First-principles data

1. Sr2PdPtH8 (C2/m): DFT-PBEsol static k value 12.4
2. MgZn2Te3 (Cmc21): DFT-r2SCAN static k value 9.2
3. CaIrO3-type MgGeO3, -1% biaxial strain in the (010) plane: DFT-PBEsol static k value 18.4 [measured: unstrained MgGeO3 (Pbca): static permittivity 6.8 (polycrystal, microwave dielectric measurement)]
4. LaPbSbO6 (P312), at 5 GPa: DFT-r2SCAN static k value 14.7
5. NaLiMgCl4 (P2/m): DFT-PBEsol static k value 6.4
6. ordered Cs0.5K0.5Br (Fm-3m), on the lattice of RbKBr2: DFT-PBEsol static k value 7.7
7. Mg4TeS2Se (Pmm2): DFT-PBEsol static k value 7.4
8. NaAg2InCl6 (R3): r²SCAN+D3(BJ) static k value 8.0
9. CsLuTeSe (R3m): r²SCAN+D3(BJ)-ATM static k value 11.6
10. Na3TeO3F3 (R3): DFT-r2SCAN static k value 5.7
11. GaAl3P2Sb2 (P-4m2), +2% uniaxial strain along [001], other dimensions held: DFT-PBEsol (remark: doubtful) static k value 13.6
12. HgMoO4 (C2/c): DFT-r2SCAN static k value 11.6
13. CaAlInO4 (P21/m): DFT-PBEsol static k value 13.3
14. BaSrPt2O6 (Amm2): DFT-PBEsol (remark: doubtful) static k value 14.0
15. SrCaCdAsSb (Cmc21): DFT-PBEsol (remark: doubtful) static k value 18.1
16. ordered Rb0.5K0.5O (C2/c): DFT-r2SCAN static k value 6.1
17. ZnSiAs2 (Pna21): DFT-PBEsol (remark: doubtful) static k value 14.0
18. Rb2TeBr4 (I4/mmm): DFT-PBEsol static k value 7.0
19. Na3LuBr6 (R3): DFT-PBEsol static k value 6.9
20. RbTaSI2Cl2 (C2): DFT-r2SCAN static k value 6.3
21. Cs2CoS2F (P-3m1): DFT-PBEsol (remark: doubtful) static k value 13.7
22. GaAlB2P4 (Amm2): DFT-PBEsol (remark: doubtful) static k value 11.7
23. Rh2O3(II)-type Ga2O3, +1% biaxial strain in the (100) plane: DFT-PBEsol static k value 16.8 [measured: unstrained Ga2O3 (C2/m): static permittivity 10 (approximate)]
24. ordered BaS0.25Se0.75 (Cmmm): DFT-PBEsol static k value 14.2
25. Ba3TiSn2O9 (P-3m1): DFT-PBEsol static k value 31.6
26. delafossite CuGaO2 (R-3m): DFT-r2SCAN static k value 9.8
27. Ga3SiCN3 (Pm): DFT-r2SCAN static k value 10.1
28. tetragonal double perovskite Sr2CdWO6 (I4/m), at 6 GPa: DFT-r2SCAN static k value 23.1
29. BaYF5 (P4/mmm), -2.25% biaxial strain in the (001) plane: DFT-r2SCAN static k value 10.6
30. BeSiSb2 (I-42d): DFT-PBEsol (remark: doubtful) static k value 14.2
31. Cs4ClBr3 (Pm-3m), on the lattice of Fr4ClBr3: DFT-r2SCAN static k value 6.8
32. CsN3 (P4/mmm): DFT-PBEsol static k value 6.9